elpasolite Cs2NaYBr6 [Fm-3m, #225] by GLLB-SC => electron effective mass 1.15 m_0
cubic Sr3MnO [Pm-3m, #221] by HSE06 => density of electronic states g(E) within roughly 0.2 eV on either side of the Fermi level 0.435 states/eV per atom, largest on-site spin moment 4.715 μB
PbSn2ZnTe4 [P4mm], at 6 GPa by HSE06 => density of electronic states g(E) within roughly 0.2 eV on either side of the Fermi level 0.124 states/eV per atom
triclinic C4H5N3O2 [P1, #1], at 1.5 gigapascals by r²SCAN+D3(BJ) => lattice parameter along the a axis 3.634 Å, b-axis lattice constant 5.524 Å, cell parameter along the c axis 6.154 Å, ρ 1.760 g/cm^3, ⟨dNN⟩ 1.169 Å, shortest H nearest-neighbour distance 1.078 Å; vs experimental value: C4H5N3O2 (P1): a = 3.898, b = 5.723, c = 6.267 Å (single crystal, 104.8 K, single-crystal X-ray diffraction, on the paper's own axes)
monoclinic InSb3S2Te4 [Pm, #6], under biaxial strain of +2% in the (001) plane, other dimensions fixed by r²SCAN50 => calculated minimum direct band gap 2.593 eV
tetragonal YCrRh6 [P4/mmm, #123] by PET-OMat-S (machine-learned potential) => formation energy -0.29 eV per atom
Sc5CoGa4 [P4/mmm], -1% biaxial strain in the (001) plane by MS-PBEl => density of electronic states g(E) within roughly 0.2 eV on either side of the Fermi level 0.386 states/eV per atom, electron spin polarization in an energy window around EF 15.11 %, largest on-site spin moment 1.290 μB
ZrTe3 [P4/nmm] by r2SCAN => average volume per atom 29.6 Å³/atom; vs experimental value: ZrTe3 (P21/m): volume 28.95 Å³/atom (293 K, diffraction)
tetragonal SiPd2 [I4/mmm, #139], shear strain of +3.38% between the [100] and [001] directions by r2SCAN => density of electronic states g(E) within roughly 0.2 eV on either side of the Fermi level 0.333 states/eV per atom, ΔE vs. the undeformed cell 3.220 meV atom⁻¹, σ_shear 2.190 GPa
tetragonal CrSi2 [P4/mmm, #123] by HSE06 (remark: not the ground state) => calculated Eg 0.00 eV; vs experimental value: CrSi2 (P6222): band gap 0.34 eV (300 K, bulk sample)
monoclinic SO3 [P2_1/c, #14], -1% axial strain in the [001] direction by HSE06+BSE => ground-state direct-exciton binding energy 2.187 eV, EX (lowest bright state) 5.851 eV, n_BSE(589 nm) 1.706
tetragonal CoPdSi [P4/nmm, #129] by SevenNet-0 (machine-learned potential) => elastic stiffness c44 32.55 GPa, isotropic Poisson ratio (VRH) 0.397, speed of sound (longitudinal, polycrystalline) 5.333 km s⁻¹, speed of sound (shear waves, polycrystal) 2.204 km s⁻¹, ΘD (elastic) 317.1 K
rhombohedral Ca4MgSe5 [R-3m, #166] by PBEsol => electron effective mass 0.40 m_0
tetragonal V3As2 [P4/m, #83] by BEEF-vdW => average volume per atom 14.7 Å³/atom; vs experimental value: volume 14.78 Å³/atom (diffraction)
GdBi2O4Cl [P4/mmm] by HSE06 => calculated Eg 2.36 eV; vs experimental value: band gap 2.34 eV (powder, diffuse reflectance)
tetragonal Co2Pd2GeSi [P4mm, #99] by WC => calculated Eg 0.00 eV